Calculated properties

1. Sc$_{4}$Se$_{5}$S (C2/m, no. 12): r2SCAN root mean square displacement (RMSD) of S along the crystallographic a axis at 298 K 0.087 Å, √⟨u_b²⟩ of S at 298 K 0.085 Å, rms vibrational amplitude of sulfur in the c direction at 298 K 0.089 Å
2. Zn$_{2}$SnO$_{4}$ (P4$_{1}$22, no. 91), for T = 600 K: r2SCAN lattice contribution to the thermal conductivity 4.7 W/m·K, isotopically pure lattice thermal conductivity 4.7 W/m·K, lattice thermal conductivity including grain-boundary scattering (100 nm grains) 2.9 W/m·K, phonon thermal diffusivity 1.4 mm²/s, volumetric specific heat at constant volume 3.35 MJ/(m³ K), anharmonic linewidth/frequency (heat-capacity-weighted, %) 4.9
3. Lu$_{3}$TlC (Pm-3m, no. 221), holes: HSE06 + SOC Seebeck coefficient (1e+18 cm⁻³ doping, 300 K) -58 μV/K, Seebeck coefficient (1e+19 cm⁻³ doping, 300 K) -53 μV/K, Seebeck coefficient (1e+20 cm⁻³ doping, 300 K) 32 μV/K, Seebeck coefficient (1e+21 cm⁻³ doping, 300 K) 37 μV/K
4. C15b Laves phase MgCu$_{4}$Sn: r²SCAN + SOC (remark: The undoped crystal's own electrons and holes change the coefficient by 10 μV/K or more up to 10²¹ per cm³ at 300 K, up to 10²¹ at 600 K and up to 10²¹ at 900 K, and the second set's often at heavier doping and lower temperature too. Those values hang on the overlap, and on giving electrons and holes the same relaxation time. r2SCAN can close a real gap. HSE06 gives these bands no gap) Seebeck coefficient at zero doping and 300 K with 1/τ(E) ∝ DOS(E) -6 μV/K, Seebeck coefficient at zero doping and 600 K with 1/τ(E) ∝ DOS(E) -13 μV/K, Seebeck coefficient at zero doping and 900 K with 1/τ(E) ∝ DOS(E) -21 μV/K
5. tetragonal Pt$_{2}$Si: r2SCAN plasma frequency 7.4 eV, Fermi velocity v$_{F}$ (rms) 1.17 ×10⁶ m/s, spin-summed Fermi-level DOS 0.24 per eV per atom, Eliashberg coupling constant λ 0.26, λ$_{tr}$ 0.23, phonon energy ħω where cumulative λ$_{tr}$(ω) reaches λ$_{tr}$/2 10 meV
6. CePd2As2 (I4/mmm): r2SCAN net spin moment 0.18 μB/atom; vs experiment: saturation moment per atom 0.4 μB (tetragonal ThCr2Si2-type, single crystal, in a saturating field, 2 K, isothermal magnetisation)
7. Ca2MgMoO6 (P21/c), at 300 K: r2SCAN lattice thermal conductivity κ$_{L}$ of an individual 100 nm crystallite along the a axis 3.6 W/m·K, single-grain lattice thermal conductivity κ$_{l}$ (b axis, 100 nm grain) 3.4 W/m·K, c-axis lattice thermal conductivity of a single 100 nm grain 3.8 W/m·K
8. Sr$_{2}$FeO$_{3}$Br (P4/nmm, no. 129), Fe 2p3/2 core level: r²SCAN+U core-level binding energy referenced to the VBM 711.22 eV
9. BaZn$_{2}$Sn$_{2}$O$_{7}$ (I4/mmm, no. 139): r2SCAN rms vibrational amplitude of barium in the c direction at 298 K 0.093 Å, u$_{rms}$ of Ba perpendicular to c at 298 K 0.075 Å, rms vibrational amplitude of zinc in the c direction at 298 K 0.103 Å, u$_{rms}$ of Zn perpendicular to c at 298 K 0.070 Å, rms vibrational amplitude of tin in the c direction at 298 K 0.052 Å, u$_{rms}$ of Sn perpendicular to c at 298 K 0.058 Å
10. Zn(NO$_{3}$)$_{2}$·2H$_{2}$O (P2$_{1}$/c, no. 14): r²SCAN+rVV10 mean Zn on-site force constant 146 N/m, mean N on-site force constant 941 N/m, mean H on-site force constant 274 N/m, mean O on-site force constant 441 N/m
11. ZnNiF$_{4}$ (Cmmm, no. 65): r²SCAN+U vibrational Helmholtz energy A$_{vib}$ at 50 K 51 meV/atom, vibrational Helmholtz energy A$_{vib}$ at 100 K 49 meV/atom, vibrational Helmholtz energy A$_{vib}$ at 200 K 38 meV/atom, vibrational Helmholtz energy A$_{vib}$ at 298 K 18 meV/atom, vibrational Helmholtz energy A$_{vib}$ at 600 K -81 meV/atom, vibrational Helmholtz energy A$_{vib}$ at 1000 K -271 meV/atom
12. Ti4Ge3Si (P21/m), at 600 K: r2SCAN wavenumber below which vibrational modes carry 50% of the heat current 82 cm-1, wavenumber below which vibrational modes carry 90% of the heat current 213 cm-1